formula; space group; theory; remark; result; expt.
tetragonal Au₂B₂CLu; I4/mmm; PBEsol; -; "electronic DOS in a window of about ±0.2 eV centered on the Fermi energy 0.225 states/eV per atom; direction-averaged ω_p 5.057 eV; free-carrier plasma energy in the ab plane 5.246 eV; bare c-axis plasma frequency ω_p,c 4.656 eV; ρ × λ (directional average) 15.40 10⁻¹⁶ Ω m²; basal-plane resistivity scaling figure of merit (ρ_0λ) 14.02 10⁻¹⁶ Ω m²"; -
tetragonal MgNb₂O₆; P4₂/mnm; PBEsol; -; atomic volume 11.3 Å3/atom; MgNb2O6 (Pbcn): volume = 11.31 Å³/atom (diffraction)
Sb; Im-3m; PBE+D3(BJ); doubtful; energy difference ΔE with respect to the Pm3̄m phase 152.1 meV/atom; -
rhombohedral CGeSn₂; R3m; PBE; -; atomic volume 22.9 Å3/atom; -